{"formula": "SnPtS4", "sg": "P2/m", "case": "at 4 GPa", "xc": "PBE+D3(BJ)", "lowest optical phonon at the zone centre (negative if imaginary) [cm⁻¹]": 105.1}
{"formula": "NiFe", "sg": "R-3m, No. 166", "xc": "DFT-PBE", "volume [Å³/atom]": 11.4, "experimental value": "NiFe (P4/mmm): volume 11.49 Å³/atom (diffraction)"}
{"formula": "ordered Mg₀.₅Cd₀.₅PbO₂", "sg": "Pm, No. 6", "case": "+3.6% [001]/[010] shear strain", "xc": "mBJ", "remark": "doubtful", "hole mass (harmonic mean over directions) [m_e]": 2.931}
{"formula": "ordered PbHf₀.₅Ti₀.₅O₃", "sg": "Fm-3m, No. 225", "xc": "DFT-PBEsol", "lattice constant a [Å]": 8.022, "density [g/cm³]": 9.479, "mean distance to the nearest neighbour [Å]": 2.141, "shortest distance from Pb to its first shell of neighbours [Å]": 2.837, "longest distance from Pb to its first shell of neighbours [Å]": 2.837}
{"formula": "WSSe", "case": "two-dimensional crystal, -0.75% uniaxial strain along the shortest lattice vector", "xc": "DFT-PBEsol", "mean distance to the nearest neighbour [Å]": 2.439, "height between the outermost atoms [Å]": 3.251, "shortest distance from W to its first shell of neighbours [Å]": 2.401, "longest distance from W to its first shell of neighbours [Å]": 2.521, "transverse strain in the plane [%]": 0.138}
{"formula": "MnAuCs₂Cl₆", "sg": "P-3m1, No. 164", "case": "at 8 GPa", "xc": "HSEsol", "largest spin moment on one atom [μB]": 4.359}
{"formula": "CrI₃", "case": "two-dimensional crystal", "xc": "WC", "electron affinity [eV]": 4.34}
{"formula": "δ′-NbN", "sg": "P63/mmc", "case": "-1% biaxial strain in the (0001) plane", "xc": "PET-OMat-S (machine-learned potential)", "volume [Å³/atom]": 10.8, "experimental value": "unstrained NbN (P63/mmc): volume 10.55 Å³/atom (diffraction)"}
{"formula": "SnTiSSe₃", "case": "two-dimensional crystal, -2% uniaxial strain along the shortest lattice vector", "xc": "DFT (LDA)", "remark": "doubtful", "energy relative to the unstrained cell [meV/atom]": 3.588}
{"formula": "Nb₂CN", "sg": "Imm2, No. 44", "xc": "DFT-r2SCAN", "density of states within about 0.4 eV of the Fermi level [states/eV per atom]": 0.413, "energy relative to the P4/nmm order [meV/atom]": -12.35}
{"formula": "Rb₂SeCl₃I₃", "sg": "R3m, No. 160", "xc": "SevenNet-0 (machine-learned potential)", "remark": "doubtful: it relaxed to a cell whose proportions differ from the given one's by over 8%", "volume [Å³/atom]": 37.5}
{"formula": "Ta2S5", "sg": "Pbam", "case": "at 3 GPa", "xc": "LAK", "computed band gap [eV]": 0.86}
{"formula": "GaAs", "sg": "P63/mmc", "xc": "GFN1-xTB (tight binding)", "volume [Å³/atom]": 19.8, "experimental value": "GaAs (F-43m): volume 22.59 Å³/atom (diffraction)"}
{"formula": "MoCuN₂", "sg": "P6₃/mmc, No. 194", "xc": "DFT-PBEsol", "remark": "doubtful", "net magnetic moment [μB/atom]": 0.15}
{"formula": "Mg₄Hg₂Se₃Te₃", "sg": "P3m1, No. 156", "xc": "DFT-PBEsol", "remark": "without LO-TO splitting", "highest zone-center phonon frequency [cm-1]": 305}
{"formula": "TiSi₅C₆", "sg": "P3m1, No. 156", "xc": "optB88-vdW", "computed smallest direct gap [eV]": 1.247}
{"formula": "Si₅CGe₄", "sg": "Imm2, No. 44", "case": "+1.5% biaxial (001) strain at constant perpendicular cell length", "xc": "GFN1-xTB (tight binding)", "lowest optical phonon at the zone centre (negative if imaginary) [cm⁻¹]": -133.4}
{"formula": "AgWK₂I₆", "sg": "Fm-3m, No. 225", "xc": "PET-MAD-S 1.6 (machine-learned potential)", "shear modulus (Hill average) [GPa]": 7.50, "Young's modulus (Hill average) [GPa]": 20.40, "elastic constant C11 [GPa]": 40.48, "elastic constant C12 [GPa]": 16.26, "elastic constant C44 [GPa]": 5.39}
{"formula": "VTiO₄", "case": "two-dimensional crystal, uniaxially strained in-plane by +0.75%, normal to a shortest lattice vector", "xc": "WC", "density of states within about 0.2 eV of the Fermi level [states/eV per atom]": 0.530, "spin polarisation near the Fermi level [%]": 99.98, "largest spin moment on one atom [μB]": 0.770}
{"formula": "Mn₃GeC", "sg": "Pm-3m, No. 221", "xc": "DFT-PBEsol", "volume [Å³/atom]": 10.5, "experimental value": "Mn3GeC (I4/mcm): volume 11.68 Å³/atom (diffraction)"}
{"formula": "PtHfS₂Se₂", "case": "two-dimensional crystal", "xc": "DFT-PBEsol", "remark": "doubtful", "electron affinity [eV]": 4.76}
{"formula": "hexagonal Ta₅Si₃", "xc": "PET-OMat-S (machine-learned potential)", "volume [Å³/atom]": 16.1, "experimental value": "Ta5Si3 (I4/mcm): volume 15.44 Å³/atom (diffraction)"}
{"formula": "rock-salt AgBr", "sg": "Fm-3m", "xc": "WC", "hole mass (harmonic mean over directions) [m_e]": 0.564, "experimental value": "hole mass 0.79 m_e (single crystal, polaron mass; one of two values from band anisotropy, cyclotron resonance)"}
{"formula": "NaI", "sg": "Fm-3m, No. 225", "case": "(111) plane strained biaxially by -1%", "xc": "AM05", "volume [Å³/atom]": 33.8, "experimental value": "unstrained NaI (Fm-3m): volume 33.90 Å³/atom (diffraction)"}
{"formula": "γ-Si₃N₄", "xc": "PET-OMat-S (machine-learned potential)", "volume [Å³/atom]": 8.4, "experimental value": "Si3N4 (P63/m): volume 10.39 Å³/atom (150 K, diffraction)"}
{"formula": "Si₂CGe", "sg": "P3m1, No. 156", "xc": "GFN1-xTB (tight binding)", "density of states within about 0.4 eV of the Fermi level [states/eV per atom]": 0.107}
{"formula": "NiSn₃Te₄", "sg": "R3m, No. 160", "xc": "rev-vdW-DF2", "density [g/cm³]": 6.659, "mean distance to the nearest neighbour [Å]": 2.835, "lattice constant a [Å]": 4.125, "lattice constant c [Å]": 46.97, "mean distance from the Sn site to its 6 nearest neighbours [Å]": 3.066}
{"formula": "alpha-Al", "xc": "DFT-PBEsol", "elastic constant C44 [GPa]": 39.91, "experimental value": "C44 28 GPa (single crystal, 300 K)"}
{"formula": "CuAu-ordered GaAlAs2", "sg": "P-4m2", "xc": "PET-OMAD-S (machine-learned potential)", "elastic Debye temperature [K]": 333.4}
{"formula": "MoTi", "sg": "Cmmm, No. 65", "xc": "CHGNet 0.3.0 (machine-learned potential)", "volume [Å³/atom]": 16.1}
{"formula": "InBN₂", "sg": "R-3m, No. 166", "xc": "GW (G0W0 from PBE)", "computed band gap [eV]": 0.63}
{"formula": "BaCoCO2", "sg": "P4/mmm", "xc": "DFT-PBE", "volume [Å³/atom]": 13.0}